First-principles data

compound & symmetry & case & method & result & measured \\
\hline
Ti4O5 & I4/m & +1% biaxial strain in the (001) plane & PBEsol+DMFT & computed band gap Eg 0.00 eV & - \\
andalusite (Al2SiO5) & - & at 8 GPa & PBEsol & average volume per atom 10.3 Å3/atom & Al2SiO5 (Pnnm) at ambient pressure: volume = 10.69 Å³/atom (diffraction) \\
Y2ScZn6Al6 & Fmmm & - & PBEsol & near-Fermi-level density of states (DOS, window half-width ≈ 0.4 eV) 0.285 states/eV per atom; Hill shear modulus 54.55 GPa; polycrystalline Young's modulus (Hill) 136.1 GPa; νH 0.247; polycrystalline longitudinal sound velocity 5.754 km/s; vt (polycrystal) 3.333 km/s & - \\
PbZrO3 & P4mm & on the lattice of PbSnO3 & LDA & directionally averaged hole effective mass (harmonic mean) 0.504 m_e & - \\
Co9ZnGa2 & P4/mmm & -1.5% biaxial strain in the (001) plane & PBEsol & magnetic moment per atom 1.04 μB/atom & - \\
Na5H4F & R-3m & -1% biaxial strain in the (0001) plane & mBJ & directionally averaged hole effective mass (harmonic mean) 4.591 m_e & - \\
Rb2In2PbSn & P4mm & - & TM & computed band gap Eg 0.00 eV & - \\
Au2SnP2 & P-3m1 & - & r²SCAN & heat of formation 0.17 eV atom⁻¹ & - \\